Calculated properties

| compound | symmetry | case | functional | remark | computed VBM–CBM gap [eV] | experimental value |
|---|---|---|---|---|---|---|
| GeSiO₄ | P2₁/c, no. 14 | -0.5% [100] uniaxial strain | HSE06@PBE | - | 4.75 | - |
| Ti₇C₃N₄ | I4mm, no. 107 | under an applied pressure of 4.5 GPa | LAK | - | 0.00 | - |
| Pb₂CrMoO₈ | I-4m2, no. 119 | - | MS2 | doubtful | 2.09 | - |
| AlBP₂ | P3m1, no. 156 | - | HSE06@PBE | - | 1.31 | - |
| NbMoPt6 | P-6m2 | +2% uniaxial strain along [0001], other dimensions held | r²SCAN | - | 0.00 | - |
| ZrTiSi₄ | F222, no. 22 | -2.4% [100] uniaxial strain | GGA-PBE | - | 0.00 | - |
| BaCaMn₂O₆ | P4/mmm, no. 123 | - | DFT-LDA | not the ground state | 0.00 | - |
| WMoS₄ | P-6m2, no. 187 | under an applied pressure of 6 GPa | PBEsol0 | - | 1.63 | WMoS4 (alloy, P63/mmc) at ambient pressure: band gap 1.4 eV (photoluminescence at ambient conditions) |
| D023 HfAl3 | I4/mmm | +1% biaxial strain in the (110) plane | LDA (VWN) | - | 0.00 | unstrained HfAl3 (I4/mmm): band gap 0 eV (metallic, no gap) |
| WCrS2Se2 | P3m1 | +2.25% shear strain between [11-20] and [0001] | DFT-LDA | doubtful: the gap is so narrow that the bands may be crossed or inverted | 0.06 | - |
| MgCdSe2 | P3m1 | P3m1 order with 12% unlike pairs | HSE06@PBE | - | 1.71 | - |
| Fe₆GaAs | P-6m2, no. 187 | AFM stacking of FM (0001) layers | SCAN | - | 0.00 | - |
| Ag₂In₂Si | Cm, no. 8 | under an applied pressure of 4 GPa | GGA-PBEsol | - | 0.00 | - |
| Cu₄BN₂Cl | P4/mmm, no. 123 | - | GGA-PBEsol | - | 0.00 | - |
| Ba₂ZrHfO₆ | P4/mmm, no. 123 | - | GGA-PBEsol | - | 3.27 | - |
| rocksalt LaO | Fm-3m, no. 225 | - | AM05 | - | 0.00 | band gap 0 eV (NaCl type, metallic, no gap) |